GGA-PBEsol gives Cd6SSe2Te3 (Pmm2, No. 25) a mean electron mass of 0.05 m_e. GGA-PBEsol predicts that BaBF5 (Pmn21, No. 31) ((001) plane strained biaxially by +1.5%, remaining dimensions unchanged) has a mean electron mass of 0.57 m_e. GLLB-SC gives ordered In0.5Ga0.5P (P3m1, No. 156) (biaxially strained by -1.5% in the (0001) plane) a mean electron mass of 0.19 m_e. Experiment gives In0.5Ga0.5P (alloy, F-43m) an electron mass of 0.092 m_e (film, optically detected cyclotron resonance). GGA-PBEsol gives LaY2Lu3O9 (lanthanum yttrium lutetium oxide) (Cm, No. 8) a mean electron mass of 1.01 m_e. HSE gives GaAl2P3 (gallium aluminum phosphide) (Cc, No. 9) (-1% axial strain in the [100] direction) a mean electron mass of 0.33 m_e. HSE12s gives C2Sb2O6S2 (C2/c, No. 15) (6 GPa) a mean electron mass of 0.93 m_e. GGA-PBEsol predicts that Sc2GaAlN4 (P4mm) (remark: doubtful: the gap is so narrow that the bands may be inverted) has a mean electron mass of 0.22 m_e. HSE12s predicts that C3H7NO2Se (P212121, No. 19) has a mean electron mass of 3.74 m_e. DFT-LDA predicts that Sr4SO3 (P-43m, No. 215) has a mean electron mass of 0.39 m_e. MGGAC predicts that BeZnGe2N4 (Aem2) has a mean electron mass of 0.27 m_e. r²SCAN predicts that Lu2OS2 (P21/c, No. 14) has a mean electron mass of 1.75 m_e. DFT-LDA gives Ga3InAlN5 (gallium indium aluminum nitride) (R3m, No. 160) a mean electron mass of 0.26 m_e.